{"formula": "Al3TaTi2", "sg": "Cmmm, orthorhombic", "xc": "PET-MAD-S 1.6 (machine-learned potential)", "volume [Å³/atom]": 16.2}
{"formula": "Sr4CaO5", "sg": "I4/m", "xc": "rigid-ion Morse (force field)", "shear modulus (Hill average) [GPa]": 44.97, "Young's modulus (Hill average) [GPa]": 114.1, "elastic constant C11 [GPa]": 167.7, "elastic constant C12 [GPa]": 48.19, "elastic constant C13 [GPa]": 31.18, "elastic constant C33 [GPa]": 182.5}
{"formula": "Sr2Pd3CuBi4", "sg": "P-4m2", "case": "-1.6% uniaxial strain along [100]", "xc": "optB86b-vdW", "density of states within about 0.2 eV of the Fermi level [states/eV per atom]": 0.451}
{"formula": "GaAlZn2Y", "sg": "P4/nmm, tetragonal", "xc": "DFT-r2SCAN", "density of states within about 0.4 eV of the Fermi level [states/eV per atom]": 0.236, "energy relative to the Pma2 order [meV/atom]": -34.35}
{"formula": "Zn2PdMg4", "sg": "R-3m, rhombohedral", "xc": "BEEF-vdW", "energy of formation [eV/atom]": -0.24}
{"formula": "Sn2Ir", "sg": "Fm-3m, cubic", "case": "(001) biaxial strain, ε = +1.6%", "xc": "HSEsol", "theoretical band gap [eV]": 0.00, "experiment": "unstrained Sn2Ir (Fm-3m): band gap 0 eV (a metal, no gap)"}
{"formula": "TlCs2Cl3", "sg": "Immm, orthorhombic", "case": "in the unit cell of Cs2TlBr3", "xc": "DFT (LDA)", "theoretical smallest direct gap [eV]": 3.842}
{"formula": "SnSi4C3Ge2", "sg": "Imm2, orthorhombic", "case": "(100) biaxial strain, ε = +0.5%", "xc": "r2SCAN+rVV10", "density of states within about 0.2 eV of the Fermi level [states/eV per atom]": 0.146, "energy relative to the unstrained cell [meV/atom]": 0.238, "mean in-plane stress, positive in tension [GPa]": 0.577}
{"formula": "Nb2O5", "sg": "P-1, triclinic", "case": "under 12 GPa", "xc": "HSE06+D3", "volume [Å³/atom]": 10.4, "experiment": "Nb2O5 (C2/c) at ambient pressure: volume 11.91 Å³/atom (diffraction)"}
{"formula": "NiPd2CoSi4", "sg": "Pm, monoclinic", "case": "-3% biaxial (001) strain at constant perpendicular cell length", "xc": "DFT-r2SCAN", "density of states within about 0.4 eV of the Fermi level [states/eV per atom]": 0.251, "energy relative to the unstrained cell [meV/atom]": 34.35, "mean in-plane stress, positive in tension [GPa]": -14.82}
{"formula": "Al3Cu2Au", "sg": "P4/mmm, tetragonal", "xc": "SevenNet-0 (machine-learned potential)", "elastic constant C11 [GPa]": 115.7, "elastic constant C12 [GPa]": 122.0, "elastic constant C13 [GPa]": 123.3, "elastic constant C33 [GPa]": 167.5, "elastic constant C44 [GPa]": 23.45}
{"formula": "BTe", "sg": "Fmm2", "case": "+3.38% shear strain between [010] and [100]", "xc": "DFT-HSE06", "remark": "doubtful", "mean electron mass [m_e]": 0.36}
{"formula": "Al5Rh2Ti", "sg": "P2/m, monoclinic", "xc": "DFT (LDA)", "density of states within about 0.2 eV of the Fermi level [states/eV per atom]": 0.520}
{"formula": "Zn2Hg2Pd", "sg": "R-3m, rhombohedral", "xc": "DFT-PBEsol", "volume [Å³/atom]": 16.7}
{"formula": "AgBaPO4", "sg": "P-42c, tetragonal", "xc": "DFT-PBEsol", "mean electron mass [m_e]": 0.51}
{"formula": "Sc2HfLa6", "sg": "C2/m, monoclinic", "case": "ordered C2/m structure with 67% unlike-atom pairs", "xc": "DFT-r2SCAN", "remark": "doubtful: it includes the strain energy of another functional's geometry", "energy relative to the Immm order [meV/atom]": 3.868}